Calculated properties

We ran LAK on Pt₂Si₃ [P6₃/mmc] and found that its electronic density of states near the Fermi level (within about 0.2 eV) is 0.254 states/eV per atom. When B1 vanadium monocarbide (+1% (001) biaxial strain) is calculated with LDA (VWN), the electronic density of states near the Fermi level (within about 0.2 eV) is 0.580 states/eV per atom and the average band velocity magnitude at EF is 4.576 10⁵ m/s. In experiments on ZrO2 (P21/c), the volume is 11.88 Å³/atom (diffraction). When baddeleyite (zirconium dioxide) is calculated with SevenNet-l3i5 (machine-learned potential), the cell volume per atom is 12.2 Å3/atom. Experiment gives WAl2 (P6422) a bulk modulus of 168 GPa (powder X-ray diffraction in a diamond-anvil cell to 31.5 GPa). We ran PBEsol on WAl₂ [Cmmm] and found that its compression modulus is 157 GPa. When BaGaGeH [P3m1] is calculated with HSE06+D3(BJ), the calculated lowest direct bandgap is 0.718 eV. When YSc₂N₃ [Immm] (+1% strain applied along the [100] axis) is calculated with PBEsol (remark: without LO-TO splitting), the maximum zone-center phonon frequency (no LO-TO splitting) is 540 cm-1. When V3Co4NiSi4 [Pm] is calculated with PET-OMat-S (machine-learned potential), the GH is 79.51 GPa and the Young's modulus (Voigt–Reuss–Hill average) is 210.0 GPa. We ran PBEsol on GaAlAsSb [R3m] and found that its cell volume per atom is 25.8 Å3/atom. Measurements on unstrained Sr3Fe2O5Cl2 (I4/mmm) find an ordered moment of 4.4 μB (for Fe, neutron powder diffraction at low temperature). We ran PBE+D3(BJ) on Sr₃Fe₂O₅Cl₂ [I4/mmm] (fixed Sr₃Fe₂O₅Br₂ cell) and found that its electronic density of states near the Fermi level (within about 0.4 eV) is 0.336 states/eV per atom, its spin polarization near the Fermi level is -27.84 % and its largest single-site spin moment (m_max) is 3.309 μ_B. When TiTaNbC₃ [P3m1] is calculated with rev-vdW-DF2, the calculated E_gap is 0.00 eV. When MoPtNi [Imm2] (-2% strain applied along the [001] axis) is calculated with PBE, the electronic density of states near the Fermi level (within about 0.2 eV) is 0.678 states/eV per atom and the average band velocity magnitude at EF is 4.339 10⁵ m/s. We ran r2SCAN on ordered Ge₀.₂₅Si₀.₇₅O₂ [C2/m] and found that its hole effective mass (harmonic mean over directions) is 1.258 m_e.